First-principles data

Task: estimate the r2SCAN0 result for KCaSb (space group P4/nmm).
Answer: calculated VBM–CBM gap 3.07 eV

Task: estimate the DD-RSH-CAM result for monoclinic Ba2BiTaO6.
Answer: calculated VBM–CBM gap 4.25 eV
Measurements on Ba2BiTaO6 (R-3) find a band gap of 3.2 eV (film, 40 nm, optical absorption).

Task: estimate the AM05 result for Ga4PAsSb2 (space group Pmm2, #25) (+1.5% uniaxial deformation along [010]).
Answer: calculated VBM–CBM gap 0.00 eV

Q: What does HSE06 give for Mg2YPd2 (space group I4/mmm, #139) (at the lattice parameters of Mg2YNi2)?
A: The calculated VBM–CBM gap is 0.00 eV.

Task: estimate the HSE06+D3(BJ) result for GeInSbSe (space group P3m1, #156).
Answer: calculated VBM–CBM gap 0.40 eV

Q: What does vdW-DF give for HfZrCo4 (space group F-43m, #216)?
A: The calculated VBM–CBM gap is 0.00 eV.

Task: estimate the optB88-vdW result for Ba3HfZrTiO9 (space group P3m1, #156) (+2% biaxial strain parallel to (0001), zero out-of-plane strain).
Answer: calculated VBM–CBM gap 2.29 eV

Q: What does DD-r2SCANH give for Mg2CdHgTe4 (space group P3m1, #156) (-1% equibiaxial strain in (0001))?
A: The calculated VBM–CBM gap is 1.52 eV.

Task: estimate the B1WC result for Na2PbGeSe4 (space group Cm).
Answer: calculated VBM–CBM gap 2.28 eV

Q: What does r2SCAN+rVV10 give for Mn2Mo (space group I4/mmm) (remark: doubtful)?
A: The calculated VBM–CBM gap is 0.00 eV.

Q: What does DD-r2SCANH give for rutile tin dioxide (space group P42/mnm, #136)?
A: The calculated VBM–CBM gap is 3.98 eV.
Measurements on SnO2 (P42/mnm) find a band gap of 3.5 eV (rutile).

Q: What does r2SCAN+D3(BJ) give for ThOHCl (space group R-3m, #166)?
A: The calculated VBM–CBM gap is 4.15 eV.